DFT results

1. BaSrTi2O6 (space group P4/mmm, #123), under +4.5% shear between [110] and [001]: rigid-ion Morse (force field) strain energy per atom 9.979 meV atom⁻¹, shear stress σs 5.717 GPa
2. CdSnGe2O7 (space group C2, #5): DFT-PBEsol effective mass of electrons 0.24 m₀
3. Ba2ZrTiO6 (space group Pmm2, #25): DFT-r2SCAN calculated smallest direct gap 3.169 eV
4. FeS (space group P4/nmm, #129), P = 2 GPa: DFT-PBEsol (remark: doubtful) V/N 15.1 Å³/atom; vs experiment: FeS (P4/nmm) at ambient pressure: volume = 17.03 Å³/atom (298 K, diffraction)
5. ZrTi5N6 (space group C2/m, #12), +1.5% [100] uniaxial strain: PET-OMAD-S (machine-learned potential) strain energy per atom 2.168 meV atom⁻¹, uniaxial stress σ (positive in tension) 4.759 GPa
6. Ti2SSe3 (space group P3m1): PBE+D3(BJ) bulk modulus K 43 GPa
7. MoSi2-type Hf2Cu (space group I4/mmm), +1.2% uniaxial strain along [001]: PET-MAD-S 1.6 (machine-learned potential) (remark: without LO-TO splitting) highest optical phonon frequency at Γ 157 cm-1
8. Li2FeCuO4 (space group I-4m2, #119), -1% [001] uniaxial strain: PET-OMat-S (machine-learned potential) V/N 8.9 Å³/atom